Calculated properties

Task: estimate the r2SCAN+rVV10//rev-vdW-DF2 result for Al3 Hf5 [#193] (remark: has imaginary modes; only collinear orders in a small cell were searched).
Answer: M_tot per f.u. 0.69 μ_B and maximum local magnetic moment 0.20 μ_B

Task: estimate the optB88-vdW//rev-vdW-DF2 result for F3 Ni1 [#148] (remark: open d shells are described poorly without a U; only collinear orders in a small cell were searched).
Answer: M_tot per f.u. 1 μ_B and maximum local magnetic moment 1.34 μ_B

Task: estimate the optB88-vdW//rev-vdW-DF2 result for monoclinic CuF2 (remark: open d shells are described poorly without a U; only collinear orders in a small cell were searched).
Answer: M_tot per f.u. 0.00 μ_B and maximum local magnetic moment 0.62 μ_B
In experiments on it, the ordered moment is 0.75 μB (monoclinic distorted rutile, for Cu, neutron powder diffraction).

Task: estimate the r2SCAN+rVV10//rev-vdW-DF2 result for B1 Co2 [#140] (remark: only collinear orders in a small cell were searched).
Answer: M_tot per f.u. 2.69 μ_B and maximum local magnetic moment 1.37 μ_B
As measured, B1 Co2 (I4/mcm) has an ordered moment of 0.76 μB (tetragonal I4/mcm, for Co, magnetization).

Task: estimate the RPBE//rev-vdW-DF2 result for orthorhombic IrF6 (remark: open d shells are described poorly without a U; only collinear orders in a small cell were searched).
Answer: M_tot per f.u. 0.00 μ_B and maximum local magnetic moment 1.64 μ_B

Q: What does rev-vdW-DF2 give for beta-TiCl3 [#193] (remark: has imaginary modes; open d shells are described poorly without a U; only collinear orders in a small cell were searched)?
A: The M_tot per f.u. is 0.17 μ_B and the maximum local magnetic moment is 0.14 μ_B.

Q: What does RPBE//rev-vdW-DF2 give for Cl12 Sc7 [#148] (remark: has imaginary modes; open d shells are described poorly without a U; only collinear orders in a small cell were searched)?
A: The M_tot per f.u. is 4.96 μ_B and the maximum local magnetic moment is 0.75 μ_B.

Task: estimate the rev-vdW-DF2 result for CdCl2-type NiI2 (remark: open d shells are described poorly without a U; only collinear orders in a small cell were searched).
Answer: M_tot per f.u. 0.00 μ_B and maximum local magnetic moment 1.20 μ_B
In experiments on it, the ordered moment is 1.6 μB (for Ni, 4.2 K, neutron diffraction).

Q: What does RPBE//rev-vdW-DF2 give for BiI3-type VBr3 (remark: open d shells are described poorly without a U; only collinear orders in a small cell were searched)?
A: The M_tot per f.u. is 2 μ_B and the maximum local magnetic moment is 1.96 μ_B.

Task: estimate the r2SCAN+rVV10//rev-vdW-DF2 result for Cl4 V1 [#14] (remark: open d shells are described poorly without a U; only collinear orders in a small cell were searched).
Answer: M_tot per f.u. 1 μ_B and maximum local magnetic moment 0.96 μ_B

Q: What does optB88-vdW//rev-vdW-DF2 give for O1-CoO2 [P-3m1] (remark: has imaginary modes; open d shells are described poorly without a U; only collinear orders in a small cell were searched)?
A: The M_tot per f.u. is 0.77 μ_B and the maximum local magnetic moment is 0.57 μ_B.

Q: What does r2SCAN+rVV10//rev-vdW-DF2 give for ScCl [R-3m] (remark: open d shells are described poorly without a U; only collinear orders in a small cell were searched)?
A: The M_tot per f.u. is 0.84 μ_B and the maximum local magnetic moment is 0.78 μ_B.

Task: estimate the RPBE//rev-vdW-DF2 result for HfCl3 [P63/mcm] (remark: has imaginary modes; open d shells are described poorly without a U; only collinear orders in a small cell were searched).
Answer: M_tot per f.u. 0.13 μ_B and maximum local magnetic moment 0.09 μ_B